Simulation summary

TeZn (P63mc, No. 186) by Stillinger-Weber (force field) => atomic volume 28.4 Å3/atom; vs observed: TeZn (F-43m): volume = 28.08 Å³/atom (diffraction)
NO3Sr2Ta (Cmcm, No. 63) by r2SCAN => d_max from Sr to its first coordination shell 2.866 Å
GaIrSr2 (R3m, No. 160) by r2SCAN => phonon-limited basal-plane resistivity at room temperature 22.61 μΩ-cm, phonon-limited resistivity along the c axis at room temperature 44.03 μΩ-cm, electron-phonon coupling strength λ 0.301, electronic mean free path at room temperature 10.05 nm
Cu2GaTi (Fm-3m, No. 225) by PBEsol+SOC => atomic volume 13.1 Å3/atom
F6MgPb (R-3, No. 148) by r²SCAN+SOC => enthalpy of formation -2.72 eV atom⁻¹
HgSb4Sn2Zn (I-4, No. 82), at 4.5 GPa by PBEsol (remark: without LO-TO splitting) => ω_max(Γ) 220 cm-1
WC-type MoP, +0.5% biaxial strain in the (0001) plane by PBEsol => atomic volume 14.2 Å3/atom; vs observed: unstrained MoP (P-6m2): volume = 14.35 Å³/atom (diffraction)
RuCu (P4/mmm) by PET-OMAD-S (machine-learned potential) => stiffness matrix element C44 92.86 GPa, Poisson's ratio (Hill) 0.409
Mg3S2Te4Zn3 (P3m1, No. 156), on the lattice of Cd3Zn3S2Te4 by r2SCAN => average nearest-neighbor distance 2.578 Å, ⟨dNN⟩ (Mg site, 4-fold coordination) 2.694 Å
SiZn4 (Im-3m, No. 229) by r2SCAN => mass density 5.456 g/cm^3, average nearest-neighbor distance 2.428 Å, length of lattice vector a 5.607 Å, ⟨dNN⟩ (Zn site, 2-fold coordination) 2.428 Å
RuTaO4 (I41md) by PBEsol (remark: doubtful) => bulk modulus 262 GPa
AgGa3Sc2 (Pmm2, No. 25), at 12 GPa by vdW-DF3-opt1 => atomic volume 15.8 Å3/atom
O3S3Ti4 (C2, No. 5) by PET-OMat-S (machine-learned potential) => lowest optical phonon frequency at Γ (imaginary shown as negative) 36.27 cm-1
AuTiZr2 (P4/mmm, No. 123), -1.6% biaxial strain in the (100) plane by EAM (force field) => atomic volume 20.7 Å3/atom
BaCaSn2O6 (Imm2) by PBEsol => lowest optical phonon frequency at Γ (imaginary shown as negative) -90.97 cm-1, mean high-frequency relative permittivity 4.696, long-wavelength refractive index n∞ averaged over polarisation directions 2.167
ClCsHORb (P1, No. 1), +1.5% biaxial strain in the (001) plane by r2SCAN => E_strain 1.359 meV per atom, average in-plane normal stress (+ tensile, − compressive) 0.520 GPa
AuBaBiCa (F-43m, No. 216) by r2SCAN => lowest optical phonon frequency at Γ (imaginary shown as negative) 36.24 cm-1
Mo3Nb2Ti (Cmm2, No. 35) by HSE06 => lowest optical phonon frequency at Γ (imaginary shown as negative) 58.10 cm-1
AgHgNaSeSiTe3 (P1, No. 1) by HSE06 => enthalpy of formation -0.39 eV atom⁻¹
Ga4La2Lu3Zr (C222, No. 21) by OFR2 (remark: doubtful: it includes the strain energy of another functional's geometry) => enthalpy of formation -0.47 eV atom⁻¹
BeS2Se2Zn3 (Amm2, No. 38) by WC => theoretical minimum direct band gap 1.922 eV
HfNbSe8Zr2 (C2/m, No. 12), +2% biaxial strain in the (100) plane, other dimensions held by optB86b-vdW => DOS within ~0.4 eV of EF 0.380 states/eV per atom
RhV2 (Fd-3m, No. 227) by PET-OMat-S (machine-learned potential) => lowest optical phonon frequency at Γ (imaginary shown as negative) 131.1 cm-1
BaO6PtS (P312, No. 149) by PBEsol => mh* (harmonic average over directions) 3.415 m₀, G_Hill 46.53 GPa, E_VRH 123.7 GPa, stiffness matrix element C11 236.5 GPa, stiffness matrix element C12 129.6 GPa